{"formula": "pyrochlore Y2Ti2O7", "sg": "#227", "expt.": "volume = 11.70 Å³/atom (293 K, diffraction)", "xc": "revTPSS", "average volume per atom [Å^3/atom]": 11.8}
{"formula": "rock-salt TiC", "sg": "Fm-3m", "expt.": "formation enthalpy = -186 kJ/mol (298 K, calorimetry)", "xc": "r²SCAN+D4", "formation energy per atom [eV per atom]": -1.01}
{"formula": "Sr2CuO2Cl2", "sg": "#139", "expt.": "optical gap = 2.0 eV (roughly, at the peak of the charge-transfer exciton, at an unstated temperature, from the optical absorption spectrum)", "xc": "HSE06+D3", "calculated band gap E_g [eV]": 2.79}
{"formula": "BaNd2Ti3O10", "sg": "#11", "expt.": "volume = 12.99 Å³/atom (diffraction)", "xc": "r²SCANh", "remark": "it relaxed far from the starting structure", "average volume per atom [Å^3/atom]": 13.1}
{"formula": "rock-salt ThC", "sg": "#225", "expt.": "a = 5.338 Å (NaCl type)", "xc": "BLYP", "a [Å]": 5.427}
{"formula": "orthorhombic SrPbO3", "expt.": "band gap = 1.76 eV (optical)", "xc": "r²SCANh", "calculated minimum direct band gap [eV]": 1.47}
{"formula": "PrFe4P12", "sg": "Im-3", "xc": "rev-vdW-DF2", "polycrystalline shear modulus G [GPa]": 120, "polycrystalline elastic modulus E [GPa]": 288, "polycrystalline Poisson's ratio ν": 0.198, "C11 [GPa]": 331, "C12 [GPa]": 73.4, "C13 [GPa]": 73.4}
{"formula": "InSb2Se4Br", "sg": "C2/m", "expt.": "band gap = 1.35 eV (UV-vis diffuse reflectance)", "xc": "HSE06, corrected for spin-orbit coupling", "calculated band gap E_g [eV]": 1.63}
{"formula": "CsCl-type TlBr", "expt.": "a = 3.97 Å (cubic)", "xc": "r²SCAN+D4", "a [Å]": 3.991}
{"formula": "BaGa2Si2O8", "sg": "#15", "xc": "BLYP", "calculated band gap E_g [eV]": 3.93}
{"formula": "K2CuGa3Se6", "sg": "#15", "xc": "r²SCAN-L", "formation energy per atom [eV per atom]": -0.90}
{"formula": "cubic UN", "expt.": "ordered moment = 0.75 μB (NaCl type, for U, 0 K, neutron diffraction)", "xc": "vdW-DF2", "U spin moment [μ_B]": 1.51}